Calculated properties

Formula; Symmetry; Case; expt.; Functional; Remark; Result
In3AlP3As; Cm; -; -; DFT-PBEsol; -; ΔE_f -0.29 eV/atom
SrPtAs; P6_3/mmc; -; -; GAM; -; ΔE_f -0.69 eV/atom
Ga4Al3Sb4As3; R3m; -; -; MS-B86bl; doubtful: it includes the strain energy of another functional's geometry; ΔE_f -0.26 eV/atom
Na2InAlSe4; I-4; on the lattice of Ag2InAlSe4; -; DFT-r2SCAN; -; computed lowest direct bandgap 2.910 eV
cubic KTaO3; -; +2.4% uniaxial strain along [001], other dimensions held; "unstrained KTaO3 (Pm-3m): electronic permittivity 4.592; unstrained KTaO3 (cubic perovskite, Pm-3m): refractive index 2.24 (at 633 nm, 298 K)"; DFT (LDA); -; "ε_∞ (isotropic average) 5.559; direction-averaged n(0) 2.358; birefringence Δn (n_e − n_o) 0.019"
chalcopyrite CuInSe2; -; +0.8% biaxial strain in the (110) plane; unstrained CuInSe2 (I-42d): highest zone-centre phonon 212 cm⁻¹ (unpolarised far-infrared reflectivity); PET-OMat-S (machine-learned potential); without LO-TO splitting; highest Γ-point phonon frequency 195 cm⁻¹
A15 V3Al; -; -; -; BEEF-vdW; "doubtful; without LO-TO splitting"; highest Γ-point phonon frequency 351 cm⁻¹
MgZnZr2Rh2; Imma; -; -; DFT-HSE06; -; computed energy band gap 0.00 eV
GaAl2PAs2; P3m1; -; -; DFT-HSE06; -; computed energy band gap 1.96 eV
NiSnIn; Imma; -; -; SevenNet-0 (machine-learned potential); without LO-TO splitting; highest Γ-point phonon frequency 195 cm⁻¹
RaCd2P2; P-3m1; -; -; DFT-PBEsol; -; computed lowest direct bandgap 0.551 eV
CoCu2In2; P3m1; -; -; MVS; doubtful; highest spin moment of any atom 1.405 μ_B
WPtMo2S8; P-6m2; -; -; GFN1-xTB (tight binding); "doubtful: it relaxed to a cell whose proportions differ from the given one's by over 8%; without LO-TO splitting"; highest Γ-point phonon frequency 440 cm⁻¹
MgBaSi; P4/nmm; -; -; DFT-PBEsol; -; mean density of states in a window of roughly ±0.2 eV centred on E_F 0.776 states/eV per atom
WHfZrO6; P312; -; -; DFT-r2SCAN; -; "second-order elastic constant C33 227.8 GPa; second-order elastic constant C44 79.65 GPa; Hill-averaged Poisson ratio 0.378; polycrystalline longitudinal sound velocity 5.977 km/s; v_t (polycrystal) 2.645 km/s; Debye temperature from elastic wave velocities 390.7 K"
ScIrPtSn; I-4m2; -; -; PET-MAD-S 1.6 (machine-learned potential); without LO-TO splitting; highest Γ-point phonon frequency 270 cm⁻¹
GeSi3; R-3; +0.5% biaxial strain in the (0001) plane; -; PET-OMAD-S (machine-learned potential); -; average volume per atom 18.7 Å^3/atom
Ca2InSbO6; C2/m; +1.6% biaxial strain in the (100) plane, other dimensions held; -; DFT-r2SCAN; -; "⟨d_NN⟩ 2.087 Å; shortest O–neighbor distance in the first coordination shell 1.998 Å; longest O bond length in the first coordination shell 2.454 Å"
ScZr2HgN; P4/mmm; -; -; PET-OMat-S (machine-learned potential); -; lowest zone-centre optic mode frequency (negative when imaginary) 102.7 cm⁻¹
YTiIrZn; F-43m; -; -; DFT-HSE06; -; lowest zone-centre optic mode frequency (negative when imaginary) 19.28 cm⁻¹
Y4RuNi3; P4/mmm; -; -; r²SCAN-L; -; ΔE_f -0.38 eV/atom
HfNiGe; Pnma; on the lattice of TiNiGe; -; vdW-DF-cx; -; mean density of states in a window of roughly ±0.4 eV centred on E_F 0.355 states/eV per atom
CuPb2P3; Imm2; -; -; DFT-HSE06; -; mean density of states in a window of roughly ±0.2 eV centred on E_F 0.077 states/eV per atom
AlPtS2; R-3m; -; -; optB88-vdW; -; computed energy band gap 0.00 eV
Li2MgZnSb2; P-4m2; -; -; PET-OMat-S (machine-learned potential); -; "second-order elastic constant C44 27.17 GPa; Hill-averaged Poisson ratio 0.241; polycrystalline longitudinal sound velocity 4.141 km/s; v_t (polycrystal) 2.418 km/s; Debye temperature from elastic wave velocities 279.3 K"
Ga2Al2N3As; P3m1; at 10 GPa; -; DFT-r2SCAN; -; relative volume change -6.161 %
MgZn2SSe2; Immm; -; -; mTASK; -; reciprocal of the direction-averaged inverse hole effective mass 0.474 m_e
Be2LiGaSe4; I-42m; -; -; DFT-PBEsol; -; Debye temperature from elastic wave velocities 329.4 K
Zr2Hf2CoIrSi4; C222; on the lattice of Zr2Ta2CoIrSi4; -; DFT-r2SCAN; -; total magnetic moment per atom 0.16 μB per atom
B4P3Sb; Amm2; -; -; PET-MAD-S 1.6+D3(BJ) (machine-learned potential); without LO-TO splitting; highest Γ-point phonon frequency 800 cm⁻¹
YFe2Ga2C; P4/mmm; +3% biaxial strain in the (001) plane; -; DFT-r2SCAN; -; "mean density of states in a window of roughly ±0.2 eV centred on E_F 0.631 states/eV per atom; strain energy per atom 29.01 meV per atom; average in-plane stress (tensile positive) 10.77 GPa"
Nd2Ir3Pt; R-3m; -; -; DFT-r2SCAN; -; total magnetic moment per atom 1.10 μB per atom